Formula, Symmetry, Functional, Remark, Result, experiment
2H-molybdenum(IV) telluride, "P63/mmc, #194", r2SCAN+rVV10, without LO-TO splitting, highest zone-center phonon 292 cm⁻¹, highest zone-centre phonon 290 cm⁻¹ (micro-Raman)
SnC2O6, "C222, #21", DFT (LDA), -, electron effective mass 0.66 electron masses, -